{"compound": "cotunnite-type CaH2", "space_group": "Pnma", "method": "r²SCAN", "V/N [Å³ per atom]": 12, "experiment": "volume 11.98 Å³/atom (diffraction)"}
{"compound": "Tl2TeBr6", "space_group": "P4/mnc", "method": "r²SCAN+D4", "V/N [Å³ per atom]": 33, "experiment": "volume 33.10 Å³/atom (diffraction)"}
{"compound": "Heusler Ru2MnGe", "method": "GGA-PBE", "V/N [Å³ per atom]": 14}
{"compound": "pyrite-type rhodium diselenide", "method": "SCAN", "V/N [Å³ per atom]": 18, "experiment": "volume 17.84 Å³/atom (diffraction)"}
{"compound": "LBO (lithium triborate)", "space_group": "Pna2_1", "method": "vdW-DF-cx", "V/N [Å³ per atom]": 9, "experiment": "volume 8.98 Å³/atom (173 K, diffraction)"}
{"compound": "perovskite erbium orthoferrite", "method": "r²SCAN+U", "V/N [Å³ per atom]": 11, "experiment": "volume 11.15 Å³/atom (diffraction)"}
{"compound": "Tl2CdSnSe4", "space_group": "I-42m", "method": "MS2", "V/N [Å³ per atom]": 28}
{"compound": "2H-molybdenum diselenide", "space_group": "P6_3/mmc", "method": "r²SCAN0", "V/N [Å³ per atom]": 21}